First-principles data

| Crystal | Space group | System | Theory | Formation energy [eV/atom] | experimental value |
|---|---|---|---|---|---|
| Be2As2O7 | P-3, #147 | - | r2SCAN+rVV10 | -1.83 | - |
| HgAsO3 | P-31m | - | r2SCAN+rVV10 | -1.09 | - |
| Li2ZnIn2S5 | P-1 | - | r²SCAN | -0.99 | - |
| VEu2I4Br2 | C2/m, #12 | - | PBE | -1.37 | - |
| Ca2ThF8 | I4/mmm | - | PBE0 | -4.17 | - |
| VMgNaO4 | Pc, #7 | - | r²SCAN | -2.61 | - |
| CoBa4O5 | Immm, #71 | - | r²SCAN | -2.46 | - |
| Ge2SbTe2 | R3m, #160 | - | vdW-DF3-opt2 | -0.07 | - |
| Al3OsLa5 | P6_3/mcm, #193 | - | PBE | -0.18 | - |
| Y3HgGa5 | P-62m | no spin | r²SCAN | -0.69 | - |
| In2Lu4O9 | C2/m, #12 | - | HSE06 | -2.90 | - |
| HgLi2Br4 | I-4, #82 | - | HSEsol | -1.20 | - |
| RbHgCl3 | P4/mbm | - | r²SCAN | -1.39 | - |
| GaNaS2 | I222, #23 | - | r2SCAN+rVV10 | -1.03 | - |
| SrRu2Al9 | P6/mmm | - | r²SCAN | -0.45 | - |
| Ta4TiSiC4 | P6_3mc, #186 | without spin polarization | PBE | -0.63 | - |
| ZnPd | P2_13, #198 | - | PBE | -0.47 | - |
| NaGdF4 | P3 | - | r²SCAN | -3.96 | NaGdF4 (alloy, P-6): formation enthalpy = -2306 kJ/mol (298 K, oxide melt solution calorimetry) |
| Sr3Mn3BiP3 | Fmmm | - | r²SCAN | -1.01 | - |
| FeBaH8 | P4/nmm, #129 | - | r²SCAN | -0.24 | - |
| Hf5Y2O13 | P1, #1 | - | PBE | -3.48 | - |
| K3SeS2 | P-62m | - | r2SCAN+rVV10 | -1.11 | - |
| SnSrLi2Se4 | I-42m, #121 | - | HSEsol | -1.29 | - |
| Zn3Cs2TeS3 | C2, #5 | - | r2SCAN+rVV10 | -1.08 | - |
| WFe2O6 | I4_122, #98 | - | PBE | -1.56 | - |
| ZnSc2CaN | P4/mmm, #123 | - | r²SCAN | -0.85 | - |
| Sn3Pt2 | P6_3/mmc, #194 | - | r²SCAN | -0.51 | - |
| Al3O4F | P-3, #147 | - | r2SCAN+rVV10 | -3.43 | - |
| IrRh2Ni | I-4m2, #119 | - | PBEsol | 0.02 | - |
| RuMn3 | I4/mmm, #139 | - | r²SCAN | -0.14 | - |
| Re6OsPd | P-6m2 | - | r²SCAN | -0.05 | - |
| Ga2RaCl8 | I-4, #82 | - | optB86b-vdW | -1.70 | - |